Computed values

Q: What does r2SCAN+SOC give for the (11$\bar{2}$0) surface plane of MoRu [No. 187] (8.2 Å film)?
A: The average DOS within approximately ±0.2 eV of the Fermi level is 0.895 states/eV per atom.

Task: estimate the PBEsol result for the (110) surface plane of HfIrSi$_2$ [No. 31] (9.9 Å film).
Answer: average DOS within approximately ±0.2 eV of the Fermi level 0.439 states/eV per atom

Q: What does LDA give for the (110) surface plane of face-centered cubic iridium (6.8 Å film)?
A: The average DOS within approximately ±0.2 eV of the Fermi level is 1.580 states/eV per atom.

Q: What does PBEsol give for the (100) surface plane of IrCo$_6$ [No. 12] (12.4 Å film)?
A: The average DOS within approximately ±0.2 eV of the Fermi level is 1.205 states/eV per atom, the spin polarisation of the electronic states near the Fermi level is -55.93 % and the maximum site-projected spin moment is 1.752 Bohr magnetons.

Q: What does PBE give for the (111) surface plane of LuPd$_3$ [No. 221] (6.9 Å film)?
A: The average DOS within approximately ±0.2 eV of the Fermi level is 0.517 states/eV per atom.

Q: What does PBE+D4 give for the (001) surface plane of AlCu [No. 59] (5.2 Å film)?
A: The average DOS within approximately ±0.2 eV of the Fermi level is 0.330 states/eV per atom.

Task: estimate the WC result for the (0001) surface of hcp Ag [P63/mmc] (7.1 Å film).
Answer: average DOS within approximately ±0.2 eV of the Fermi level 0.302 states/eV per atom

Task: estimate the PBEsol result for MoAlSi [No. 153].
Answer: average DOS within approximately ±0.2 eV of the Fermi level 0.514 states/eV per atom

Task: estimate the PBEsol result for a (101) film of NiFe (about 8 Å thick).
Answer: average DOS within approximately ±0.2 eV of the Fermi level 0.924 states/eV per atom, spin polarisation of the electronic states near the Fermi level -63.34 % and maximum site-projected spin moment 2.850 Bohr magnetons

Task: estimate the r2SCAN result for AgPb [No. 221].
Answer: average DOS within approximately ±0.2 eV of the Fermi level 0.347 states/eV per atom and average band velocity magnitude at E$_F$ 11.39 10⁵ m/s

Task: estimate the PBE+D3(BJ) result for a 2D sheet of HfTaS2Se2 [Pm, No. 6] (2 layers thick).
Answer: average DOS within approximately ±0.2 eV of the Fermi level 0.351 states/eV per atom

Task: estimate the r2SCAN result for Mn4Cu [R-3m].
Answer: average DOS within approximately ±0.2 eV of the Fermi level 0.997 states/eV per atom

Q: What does PBEsol give for zinc-blende GaBi [F-43m]?
A: The average DOS within approximately ±0.2 eV of the Fermi level is 0.095 states/eV per atom.

Q: What does r2SCAN+rVV10 give for CoPd3 [Pm-3m]?
A: The average DOS within approximately ±0.2 eV of the Fermi level is 1.547 states/eV per atom, the spin polarisation of the electronic states near the Fermi level is -80.42 % and the maximum site-projected spin moment is 2.269 Bohr magnetons.
Measurements on CoPd3 (alloy, Fm-3m) find an ordered moment of 2 μB (for Co, neutron diffuse scattering).

Task: estimate the PBE result for the (110) surface plane of ordered CuIn$_{0.5}$Al$_{1.5}$ [No. 42] (6.5 Å film) (remark: doubtful).
Answer: average DOS within approximately ±0.2 eV of the Fermi level 0.304 states/eV per atom

Q: What does BLYP give for the (100) surface plane of FeB-type titanium monosilicide (13.1 Å film)?
A: The average DOS within approximately ±0.2 eV of the Fermi level is 0.564 states/eV per atom.

Task: estimate the revPBE result for the (001) surface of CoNiSi2 [P21] (13.4 Å film).
Answer: average DOS within approximately ±0.2 eV of the Fermi level 0.496 states/eV per atom

Q: What does PBEsol give for the (0001) surface of Fe2O3 [R-3c] (6.6 Å film)?
A: The average DOS within approximately ±0.2 eV of the Fermi level is 0.761 states/eV per atom, the spin polarisation of the electronic states near the Fermi level is -96.10 % and the maximum site-projected spin moment is 2.990 Bohr magnetons.

Task: estimate the PBEsol result for a (111)-oriented slab of LaAc$_3$ (about 9 Å thick).
Answer: average DOS within approximately ±0.2 eV of the Fermi level 1.921 states/eV per atom

Task: estimate the AM05 result for LuNi2Ge2 [I4/mmm].
Answer: average DOS within approximately ±0.2 eV of the Fermi level 0.646 states/eV per atom

Q: What does AM05 give for TiAl [Pmmm]?
A: The average DOS within approximately ±0.2 eV of the Fermi level is 0.947 states/eV per atom.

Q: What does PBE give for the (11$\bar{2}$0) surface plane of InAu$_2$BiSb$_2$ [No. 160] (9.3 Å film)?
A: The average DOS within approximately ±0.2 eV of the Fermi level is 0.400 states/eV per atom.

Q: What does LDA give for the (10-10) surface of NbMnGe [P-62m] (11.0 Å film)?
A: The average DOS within approximately ±0.2 eV of the Fermi level is 0.892 states/eV per atom, the spin polarisation of the electronic states near the Fermi level is -0.82 % and the maximum site-projected spin moment is 2.251 Bohr magnetons.

Task: estimate the PBE result for the (11-20) surface of NiAl3 [R-3m] (7.2 Å film).
Answer: average DOS within approximately ±0.2 eV of the Fermi level 0.521 states/eV per atom

Q: What does r2SCAN give for the (100) surface plane of Ru$_2$Ir [No. 71] (5.4 Å film)?
A: The average DOS within approximately ±0.2 eV of the Fermi level is 1.163 states/eV per atom.

Q: What does r2SCAN give for the (001) surface plane of PtPdGeSi [No. 11] (6.1 Å film) (remark: doubtful)?
A: The average DOS within approximately ±0.2 eV of the Fermi level is 0.419 states/eV per atom.

Task: estimate the PBE result for the (010) surface plane of MgCu$_2$O$_3$ [No. 59] (9.5 Å film).
Answer: average DOS within approximately ±0.2 eV of the Fermi level 0.421 states/eV per atom and maximum site-projected spin moment 0.363 Bohr magnetons

Q: What does PBEsol give for the (010) surface plane of TiAl$_2$ [No. 65] (6.0 Å film)?
A: The average DOS within approximately ±0.2 eV of the Fermi level is 0.425 states/eV per atom.

Task: estimate the PBEsol result for the (001) surface of Zr3CN2 [Immm] (9.9 Å film).
Answer: average DOS within approximately ±0.2 eV of the Fermi level 0.435 states/eV per atom

Q: What does r2SCAN+SOC give for a (10$\bar{1}$0)-oriented slab of CaLi$_2$ (about 11 Å thick, with Sr for the outermost Ca)?
A: The average DOS within approximately ±0.2 eV of the Fermi level is 0.715 states/eV per atom.

Task: estimate the LDA result for CrB-type calcium monosilicide.
Answer: average DOS within approximately ±0.2 eV of the Fermi level 0.484 states/eV per atom

Q: What does r2SCAN give for the (110) surface plane of Heusler Ni$_2$MnSn [No. 225] (4.2 Å film)?
A: The average DOS within approximately ±0.2 eV of the Fermi level is 0.608 states/eV per atom, the spin polarisation of the electronic states near the Fermi level is -2.69 % and the maximum site-projected spin moment is 4.034 Bohr magnetons.